DFT results

1. monoclinic AgZnInSe$_3$ in Cm: PBEsol frequency of the lowest Γ-point optical mode (negative values denote imaginary frequencies) 32.57 cm^-1, mean κ$_{lat}$ (T = 300 K) 2.510 W m-1 K-1, κ$_l$,avg (300 K, no isotope scattering) 2.524 W m-1 K-1
2. zinc oxide, +4.5% shear strain between [1-100] and [11-20]: PBEsol frequency of the lowest Γ-point optical mode (negative values denote imaginary frequencies) 86.09 cm^-1
3. magnesium aluminate spinel in Fd$\bar{3}$m, +1.2% uniaxial strain along [111]: r2SCAN+D3(BJ) frequency of the lowest Γ-point optical mode (negative values denote imaginary frequencies) 261.4 cm^-1, one-third of the trace of the high-frequency dielectric tensor 2.902, n$_∞$ (orientational average) 1.704, double refraction (n$_e$ − n$_o$) 0.007; vs lab value: unstrained MgAl2O4 (Fd-3m): electronic permittivity 2.77 (300 K, infrared reflectance); unstrained MgAl2O4 (spinel, Fd-3m): refractive index 1.719 (at 589 nm, artificial)
4. monoclinic SnPtSe$_4$ in P2/m: PBEsol frequency of the lowest Γ-point optical mode (negative values denote imaginary frequencies) 49.12 cm^-1
5. orthorhombic Sc$_4$P$_3$S in Cmmm: r2SCAN frequency of the lowest Γ-point optical mode (negative values denote imaginary frequencies) 151.0 cm^-1
6. tetragonal Y$_3$Pd$_2$Ga in P4/mmm: PBEsol frequency of the lowest Γ-point optical mode (negative values denote imaginary frequencies) 64.05 cm^-1, phonon contribution to the basal-plane electrical resistivity at 300 K 26.04 μΩ·cm, electron-phonon coupling constant λ 0.460, electron mean free path (EMFP) at 300 K 4.971 nm
7. tetragonal Ti$_2$ZrVGe$_2$ in P$\bar{4}$m2, -0.5% biaxial strain in the (001) plane: PET-OMat-S (machine-learned potential) frequency of the lowest Γ-point optical mode (negative values denote imaginary frequencies) 106.3 cm^-1
8. tetragonal CsIF in I4/mmm: r2SCAN frequency of the lowest Γ-point optical mode (negative values denote imaginary frequencies) 28.86 cm^-1
9. beta-ZrSi in Cmcm: r2SCAN frequency of the lowest Γ-point optical mode (negative values denote imaginary frequencies) 160.3 cm^-1
10. orthorhombic CoMn$_3$B$_2$ in Fmm2: r2SCAN frequency of the lowest Γ-point optical mode (negative values denote imaginary frequencies) -97.98 cm^-1
11. Ba2CaTaO6 in C2/m: PBEsol frequency of the lowest Γ-point optical mode (negative values denote imaginary frequencies) 45.07 cm^-1
12. rhombohedral Cs$_3$TlF$_4$ in R3m, -1% biaxial strain in the (0001) plane: PET-MAD-S 1.6 (machine-learned potential) frequency of the lowest Γ-point optical mode (negative values denote imaginary frequencies) 29.03 cm^-1